WSe2, sheet by HSE06@PBE → calculated bandgap 2.14 eV
HfTiO4 [P-4m2], at 20 GPa by HSE06 → calculated bandgap 3.97 eV; vs experiment: HfTiO4 (orthorhombic, Pbcn): optical gap = 3.42 eV (nanostructure, nanocrystalline sputtered film, allowed indirect transition, optical transmission)
Cd2MgTe3 [P3m1, #156] by GLLB-SC → calculated bandgap 1.98 eV
Zr3NbC4 [Pm-3m] by GGA-PBE → calculated bandgap 0.00 eV
Li2TaNbO6 [Amm2] by GGA-PBE → calculated bandgap 3.44 eV
BiInNi2 [P4mm, #99] by GGA-PBEsol → calculated bandgap 0.00 eV
Ge3SSeTe [P3m1, #156], -2.25% equibiaxial strain in (11-20), other strain components zero by HSE06@PBE (remark: doubtful: the k-points may have missed a band edge, or a crossing of bands) → calculated bandgap 0.51 eV
SrCaTi2O6 [Fm-3m] by SCAN → calculated bandgap 2.28 eV
AgCl, isolated sheet by HSE06 → calculated bandgap 3.27 eV
AlAsBSb [R3m, #160] by HSE06@PBE → calculated bandgap 1.26 eV
CdZn5S6 [Cm], +0.8% biaxial strain in the (100) plane by GGA-PBE → calculated bandgap 1.74 eV
CaF2 [Pnma] by GGA-PBE → calculated bandgap 7.90 eV; vs experiment: CaF2 (Fm-3m): band gap = 12.0 eV (approximate value)
CuAlF4 [Cmmm] by HSE06 → calculated bandgap 2.90 eV
GeMg4Si [R-3m, #166] by LDA → calculated bandgap 0.31 eV
AgCCd2Cl [P4/mmm, #123], shear strain of +1.5% between the [100] and [001] directions by B3LYP → calculated bandgap 1.91 eV
Cd3S2Te [P3m1] by r²SCAN → calculated bandgap 0.34 eV
Li2O [Fm-3m, #225], (110) in-plane biaxial strain of +1.2% by PBE+D3 → calculated bandgap 4.98 eV; vs experiment: unstrained Li2O (Fm-3m): optical gap = 6.6 eV (optical absorption)
FePtPd6 [P4/mmm], on the lattice of FePtNi6 by BLYP → calculated bandgap 0.00 eV
Co4Hf5Ni [P4/mmm, #123], (001) in-plane biaxial strain of +1% by GGA-PBEsol → calculated bandgap 0.00 eV
As2Li5MoN [P4/mmm, #123] by WC → calculated bandgap 0.00 eV
SnSi3Ge4 [P-4m2], -1.6% uniaxial strain along [001] by GGA-PBEsol (remark: doubtful: the gap is so narrow that the bands may be crossed or inverted) → calculated bandgap 0.13 eV
CaZrO2I2 [P4mm], at 0.5 GPa by HSE06@PBE → calculated bandgap 2.11 eV
chalcopyrite CdSb2Sn, (001) in-plane biaxial strain of -0.75% by r²SCAN → calculated bandgap 0.00 eV
CoLi7Mn4O12 [C2, #5] by HSE06 (remark: not the ground state) → calculated bandgap 2.28 eV